First-principles data

When tetragonal TiNdGe (P4/nmm) is calculated with r2SCAN, the atomic volume is 22.7 A^3/atom. Measurements on it find a volume of 22.06 Å³/atom (diffraction).
When AlTe (Fm-3m) is calculated with vdW-DF-cx, the atomic volume is 24.6 A^3/atom.
When CuIn3P2S2 (P-4m2) is calculated with HSE06, the theoretical smallest valence-to-conduction band separation at the same k-point is 1.02 eV and the theoretical band gap in the presence of spin-orbit coupling is 1.01 eV.
We ran r²SCAN+rVV10 on the (110) surface of AgCuZnGeTe4 (I-4) (remark: perhaps lowered by a distortion) and found that its surface energy γ is 0.48 J m⁻².
When hcp ruthenium (P6_3/mmc) is calculated with r2SCAN, the modulus of elasticity in shear is 209 GPa and the E-modulus is 520 GPa. As measured, it has a shear modulus of 173 GPa (hcp) and a Young's modulus of 432 GPa (hcp).
We ran r2SCAN on monoclinic lithium dichromate (Li2Cr2O7) (C2/c) and found that its modulus of elasticity in shear is 21 GPa and its E-modulus is 52 GPa.
We ran r2SCAN on Sc2Al (P63/mmc) and found that its theoretical band gap E_g is 0.00 eV.
We ran r2SCAN on B2 ZnAg and found that its ρ is 9.27 g/cm^3, its energy of cohesion is 2.19 eV atom⁻¹ and its electronic DOS g(E_F) is 0.235 per eV per atom.
We ran r2SCAN on Rh3Ga (I4/mmm) (remark: the crystal is unstable) and found that its decomposition energy for Ga(s) release is 1.40 eV per Ga atom.
When monoclinic ZrS2Br2 (C2/m) is calculated with r²SCAN+rVV10, the atomic volume is 26.3 A^3/atom.
When BiCuOSe (P4/nmm) is calculated with HSE06, the theoretical band gap E_g is 1.13 eV. Experimentally, it has a band gap of 0.8 eV (ZrSiCuAs type, indirect).
When a (10-2)-oriented surface of monoclinic lead sesquioxide (Pb2O3) (P2_1/c) is calculated with r2SCAN, the surface energy γ is 0.48 J m⁻².